First-principles data

AuAlS2 [P2/c], +2.25% uniaxial strain along [001], other dimensions held by DFT (PBEsol) (remark: without LO-TO splitting) → highest phonon wavenumber at q = 0 (without LO–TO splitting) 431 1/cm
magnesium tungstate [P2_1/c] by HSE06 hybrid DFT (remark: doubtful: two programs disagree under PBEsol) → enthalpy of formation -2.4 eV/atom [experiment: MgWO4 (P2/c): formation enthalpy = -345.2 kcal/mol (298 K)]
Sr4SeS5 [Cm] by r2SCAN meta-GGA (remark: doubtful) → effective mass of electrons 0.46 m_0
KLa2NbO6 [C2/m], +3% equibiaxial strain in (010) by HSE06 hybrid DFT (remark: without LO-TO splitting) → highest phonon wavenumber at q = 0 (without LO–TO splitting) 794 1/cm
AgVF6 [C2/m], -1% [010] uniaxial strain by DFT (PBEsol) → lowest q = 0 optical phonon frequency ν_opt (minus sign if imaginary) -35.43 1/cm
GaAl4P5 [R3m] by HSE06+BSE (remark: doubtful: the k-mesh, or the interpolation on it, may be too coarse) → binding energy Eb of the lowest-energy direct exciton 0.255 eV, first bright exciton energy EX 2.705 eV
YZn2 [Imma] by r2SCAN meta-GGA → electronic density of states near the Fermi level (within about 0.4 eV) 0.589 states/eV per atom, G_VRH 46.49 GPa, VRH Young's modulus 115.0 GPa, highest Gamma-point phonon wavenumber of the calculated cell 201.5 1/cm, Poisson's ratio from the Hill-averaged bulk and shear moduli 0.237, polycrystalline longitudinal sound velocity 4.676 km s⁻¹
TaTiPd2 [P4mm] by PET-MAD-S 1.6 (machine-learned potential) → lowest q = 0 optical phonon frequency ν_opt (minus sign if imaginary) 124.9 1/cm
La6Al2O [Fm-3m] by r2SCAN meta-GGA (remark: without LO-TO splitting) → highest phonon wavenumber at q = 0 (without LO–TO splitting) 272 1/cm
Au4Te2SeS [Cm] by PET-MAD-S 1.6 (machine-learned potential) → enthalpy of formation 0.1 eV/atom
fluorite-type lutetium dihydride by HISS+SOC → calculated energy gap 0.0 eV [experiment: band gap = 0 eV (cubic fluorite, metallic, no gap)]
InAl4PAs4 [R3m], -1.5% [0001] uniaxial strain by r2SCAN meta-GGA → cell volume per atom 23 Å^3/atom
Al4NP3 [Amm2] by r2SCAN meta-GGA (remark: without LO-TO splitting) → highest phonon wavenumber at q = 0 (without LO–TO splitting) 566 1/cm
HgZn3S4 [Cm] by r²SCAN+D3(BJ)-ATM → calculated smallest direct gap 1.652 eV
MnFeZn4 [P4/mmm] by DFT (PBEsol) → electronic density of states near the Fermi level (within about 0.2 eV) 0.479 states/eV per atom, spin polarization near the Fermi level -17.05 %, G_VRH 48.78 GPa, VRH Young's modulus 129.1 GPa, stiffness matrix element C11 225.1 GPa, stiffness matrix element C12 46.20 GPa
Ta2Se5 [C2/m] by r2SCAN meta-GGA → cell volume per atom 34 Å^3/atom
ZnCdSn2P3As [P1], +1% equibiaxial strain in (001) by HSE06 hybrid DFT → lowest q = 0 optical phonon frequency ν_opt (minus sign if imaginary) 68.28 1/cm
SrTaNO2 [P4mm] by SevenNet-l3i5 (machine-learned potential) → lowest q = 0 optical phonon frequency ν_opt (minus sign if imaginary) 94.42 1/cm
Hg2Mg2Se3Te [P-4m2] by PET-MAD-S 1.6 (machine-learned potential) → cell volume per atom 29 Å^3/atom
Zn3CdO2S2 [C2], +1% equibiaxial strain in (001) by HSE03 → calculated energy gap 1.9 eV
Nb2VAu [Ama2] by r2SCAN meta-GGA → cell volume per atom 17 Å^3/atom
LT-zirconium molybdate, -2% [001] uniaxial strain by DFT (PBEsol) (remark: doubtful: the cell isn't fully relaxed) → static εr 12
Sr2Mg2Zn2Si3Ge [C2] by r2SCAN meta-GGA (remark: without LO-TO splitting) → highest phonon wavenumber at q = 0 (without LO–TO splitting) 383 1/cm
KLiSe [P-6m2] by DFT (PBEsol) → stiffness matrix element C13 7.94 GPa, stiffness matrix element C33 40.81 GPa, stiffness matrix element C44 11.31 GPa, Poisson's ratio from the Hill-averaged bulk and shear moduli 0.232, polycrystalline longitudinal sound velocity 4.096 km s⁻¹, transverse sound velocity vt of the polycrystalline aggregate 2.420 km s⁻¹